Computed values

Calculations on monoclinic AsFCl₂ (space group Cm) (at 1.5 GPa) with DD-RSH-CAM yield a calculated energy band gap of 5.54 eV.
With LAK, we obtain for Cd5HgS4Te2 (space group P3m1) (remark: doubtful: so small a gap may close between the k-points) a calculated energy band gap of 0.06 eV.
Calculations on MgZn2STe2 (space group Imm2) with HISS yield a calculated energy band gap of 2.42 eV.
Calculations on BaAl2C2 (space group P-3m1) (on the lattice of SrAl2C2) with HSE06 hybrid DFT (remark: doubtful) yield a calculated energy band gap of 0.23 eV.
Calculations on trigonal ordered Ga₀.₅Al₂.₅N₂P (space group P3m1) with rMS-RPBEl yield a calculated energy band gap of 0.00 eV.
Calculations on orthorhombic RbCuS (rubidium copper sulfide) (space group Cmcm) with r2SCAN+D4 yield a calculated energy band gap of 1.89 eV.
Calculations on orthorhombic YScN₂ (yttrium scandium nitride) (space group Pmmn) (+1.5% biaxial strain in the (001) plane, other dimensions held) with N12 yield a calculated energy band gap of 0.00 eV.
With optB88-vdW, we obtain for tetragonal Sc-Nb-Mo-Ga compound ScNbMoGa (space group P4mm) (-0.5% biaxial strain in the (110) plane) a calculated energy band gap of 0.00 eV.
With DFT (PBEsol), we obtain for tetragonal Co-Al compound CoAl₃ (space group P4/mmm) a calculated energy band gap of 0.00 eV.
Calculations on cubic Mo-Al-Sn compound Mo₆AlSn (space group Pm-3) with r2SCAN meta-GGA yield a calculated energy band gap of 0.00 eV.
With evGW@r2SCAN, we obtain for trigonal NaPtO₆I (space group P312) a calculated energy band gap of 4.79 eV.
Calculations on monoclinic lead zirconate (space group Cm) with DFT-LDA yield a calculated energy band gap of 2.48 eV.
Calculations on rhombohedral ordered Ga₀.₂₅Al₀.₇₅N (space group R-3m) with MN15 yield a calculated energy band gap of 6.78 eV. When Ga0.25Al0.75N (alloy, wurtzite, P63mc) is measured, the band gap is 5.25 eV (film, 300 K, deep-UV photoluminescence).
With WC, we obtain for tetragonal Ta-Nb-Au compound Ta₂NbAu (space group P4/mmm) a calculated energy band gap of 0.00 eV.
Calculations on orthorhombic CuBiS₂ (copper bismuth sulfide) (space group Pnma) with HSE06 hybrid DFT yield a calculated energy band gap of 1.33 eV. Experiment gives it a band gap of 1.65 eV.
With r2SCAN meta-GGA, we obtain for tetragonal Ba₂CuO₂F₂ (space group I4/mmm) a calculated energy band gap of 0.00 eV.
With DD-r2SCANH+SOC, we obtain for monoclinic ordered In₀.₇₅Al₀.₂₅Sb₀.₅As₀.₅ (space group C2) (at 1 GPa) a calculated energy band gap of 0.82 eV.
Calculations on rutile tantalum dioxide with HSE06 hybrid DFT yield a calculated energy band gap of 0.00 eV. Experimentally, TaO2 (P42/mnm) has a band gap of 0.3 eV (film, spectroscopic ellipsometry).
Calculations on monoclinic BaInGe (barium indium germanide) (space group C2/m) with optB86b-vdW yield a calculated energy band gap of 0.00 eV.
Calculations on orthorhombic Zn₃Se₂Te (space group Imm2) (+3% biaxial strain in the (001) plane) with r2SCAN meta-GGA yield a calculated energy band gap of 1.53 eV.
Calculations on ZnBiI (space group Cmcm) (+1.6% uniaxial strain along [001]) with PBEsol0 (remark: doubtful) yield a calculated energy band gap of 0.95 eV.
Calculations on InGeS3 (space group C2/m) (-3% biaxial strain in the (001) plane, other dimensions held) with HISS yield a calculated energy band gap of 2.10 eV.
Calculations on 2H-SnS2 (space group P-3m1) (+1.6% uniaxial strain along [11-20]) with DD-RSH-CAM yield a calculated energy band gap of 2.36 eV. In the lab, SnS2 (P-3m1) shows a band gap of 2.1 eV (n-type).
With HSE06 hybrid DFT, we obtain for Cs2MgBrClI2 (space group Immm) a calculated energy band gap of 4.39 eV.